DFT results

Li2MgGeBr6 (space group R3, No. 146) | r2SCAN+rVV10 | hole effective mass m_h* in the (001) plane 2.3 m_e | effective mass of holes in the c direction 6.7 m_e
Rb3Pr2SmO6 (space group C2/m) | r2SCAN meta-GGA | hole mass 11° off the a-axis 2.6 m_e | hole effective mass along [010] 3.3 m_e | valence-band hole effective mass at an angle of 11° to the reciprocal axis c* 5.7 m_e
SrSnWO6 (space group P-31c) | r2SCAN meta-GGA | hole effective mass m_h* in the (001) plane 7.3 m_e | effective mass of holes in the c direction 5.4 m_e
Cs3RbCu2As2 (space group Pm) | r2SCAN+rVV10 | hole mass m_h at 7 degrees from [10−1] 1.1 m_e | hole effective mass along [010] 1.4 m_e | effective hole mass m_h parallel to [101] 3.8 m_e
Ba5Hf2N6 (space group P-1) | r2SCAN meta-GGA | hole mass m_h at 12 degrees from [11−1] 3.4 m_e | effective hole mass along a direction tilted 10° from the normal to the b–c plane 4.4 m_e | hole mass m_h at 9 degrees from [011] 10 m_e
cadmium thorium bromide CdThBr6 (space group R-3, No. 148) | r2SCAN+rVV10 | hole effective mass m_h* in the (001) plane 4.0 m_e | effective mass of holes in the c direction 3.8 m_e
zinc tin arsenide (space group P-4m2, No. 115) | r2SCAN+rVV10 | hole effective mass m_h* in the (001) plane 0.28 m_e | effective mass of holes in the c direction 0.35 m_e; vs experiment: ZnSnAs2 (I-42d): hole mass = 0.43 m_e (single crystal, 296 K, Seebeck and Hall data), hole mass = 0.5 m_e (preliminary value)
C12H16N4NiO4S (space group C2/c) | r2SCAN+rVV10 | hole mass m_h at 24 degrees from [101] 4.5 m_e | hole mass m_h at 23 degrees from [10−1] 12 m_e | hole effective mass along [010] 44 m_e